Computed values

In experiments on unstrained HgSe (F-43m), the volume is 27.98 Å³/atom (diffraction). With DFT-LDA, we obtain for zinc-blende HgSe (biaxially strained by +1.2% in the (001) plane) a volume of 28.3 Å³ per atom.
Calculations on HfSi3C2Ge2 (#156) (at p = 4 GPa) with MACE-MPA-0 (machine-learned potential) yield a volume of 14.6 Å³ per atom.
Calculations on Mg5ZnO6 (#187) with rigid-ion Morse (force field) yield a volume of 11.2 Å³ per atom.
With EAM (force field), we obtain for AgCuAl (#12) (biaxially strained by +1.5% in the (001) plane) (remark: doubtful: it relaxed to a cell whose proportions differ from the given one's by over 8%) a volume of 15.5 Å³ per atom.
With DFT (PBEsol), we obtain for K2TaSbO6 (#225) (at p = 9 GPa) a volume of 12.1 Å³ per atom.
As measured, LaAlO3 (Pm-3m) has a volume of 11.11 Å³/atom (diffraction). With MACE-MPA-0 (machine-learned potential), we obtain for LaAlO3 (#140) a volume of 11.2 Å³ per atom.
When Na2NiO2 (Cmc21) is measured, the volume is 11.84 Å³/atom (diffraction). Calculations on Na2NiO2 (#139) with MACE-MPA-0 (machine-learned potential) (remark: not the ground state) yield a volume of 14.6 Å³ per atom.
With PET-OMAD-S (machine-learned potential), we obtain for Mo4AlC3 (#194) (uniaxially strained by -3% along [11-20]) a volume of 11.6 Å³ per atom.
Calculations on Cd5ZnO6 (#187) with optB88-vdW yield a volume of 15.4 Å³ per atom.
With PET-MAD-S 1.6 (machine-learned potential), we obtain for Ti2HfCN2 (#107) (biaxially strained by +1.2% in the (001) plane) a volume of 10.8 Å³ per atom.
Calculations on CuMn2SbSe4 (#8) with DFT (PBEsol) yield a volume of 23.2 Å³ per atom.
Experimentally, Co2Si (Pnma) has a volume of 10.89 Å³/atom (diffraction). With DFT (PBE), we obtain for Co2Si (#225) (opposite spins on successive (110) layers) a volume of 12.2 Å³ per atom.